Computed values

With DFT (PBEsol), we obtain for LuReNiAl (F-43m, cubic) a V/N of 15.4 Å³/atom. Calculations on InGaAsSb (R3m, rhombohedral) with DFT (PBEsol) yield a V/N of 28.6 Å³/atom. With DFT-LDA, we obtain for Bi4S3Te3 (C2/m) a V/N of 29.7 Å³/atom. Calculations on bcc strontium with PET-MAD-S 1.6 (machine-learned potential) yield a V/N of 55.7 Å³/atom. In experiments on Sr (Fm-3m), the volume is 56.32 Å³/atom (diffraction). Calculations on CdI2-type iron(II) bromide with rev-vdW-DF2 yield a V/N of 24.2 Å³/atom. When it is measured, the volume is 25.63 Å³/atom (293 K, diffraction). With r2SCAN+rVV10, we obtain for Mg2CdZn3S3Se3 (P31m) a V/N of 22.8 Å³/atom. Calculations on aluminium vanadate (I-4m2, tetragonal) with DFT (PBE) yield a V/N of 10.4 Å³/atom. With DFT (PBEsol), we obtain for C49 TiSi2 (Cmcm) a V/N of 14.0 Å³/atom. When TiSi2 (Fddd) is measured, the volume is 14.14 Å³/atom (diffraction). Calculations on Nb2S3Te (Pmn21) with PBE+D3(BJ) yield a V/N of 20.6 Å³/atom. With MACE-MPA-0+D3(BJ) (machine-learned potential), we obtain for GeSiO4 (P2_1/c, monoclinic) a V/N of 8.7 Å³/atom. With SevenNet-0+D3(BJ) (machine-learned potential), we obtain for Ba3Sr3PbSnO2 (P-4m2, tetragonal) a V/N of 30.2 Å³/atom. With DFT (PBEsol), we obtain for CuAgGa2Se4 (I-4, tetragonal) a V/N of 22.9 Å³/atom. With SCAN, we obtain for Si5Ge3 (P-43m, cubic) a V/N of 21.0 Å³/atom. Calculations on TaCo3Al2 (Pmma) with MACE-MPA-0 (machine-learned potential) yield a V/N of 12.6 Å³/atom. With optB88-vdW, we obtain for CaPbB4C4 (I422, tetragonal) a V/N of 11.6 Å³/atom. With DFT (PBE), we obtain for SnSi3O8 (Immm, orthorhombic) a V/N of 9.2 Å³/atom. Calculations on SrNb3C6 (R3m, rhombohedral) with PET-MAD-S 1.6 (machine-learned potential) yield a V/N of 12.6 Å³/atom. Calculations on TaWN2 (Pmc21) with DFT (PBE) yield a V/N of 10.6 Å³/atom. Calculations on W2MoTaN4 (P3m1, trigonal) with DFT (PBE) yield a V/N of 10.4 Å³/atom. Calculations on Al5SbPAs3 (Cm, monoclinic) with PET-MAD-S 1.6 (machine-learned potential) yield a V/N of 23.6 Å³/atom. Calculations on SnPtS4 (P2/m, monoclinic) with PBE+D3(BJ) yield a V/N of 20.0 Å³/atom. With DFT (PBE), we obtain for SiGe2N4 (I-42d) a V/N of 11.0 Å³/atom. With DFT (PBEsol), we obtain for HfMoN2 (P-6m2) a V/N of 10.7 Å³/atom. With rVV10, we obtain for PbGeF4 (P2_1, monoclinic) a V/N of 15.7 Å³/atom.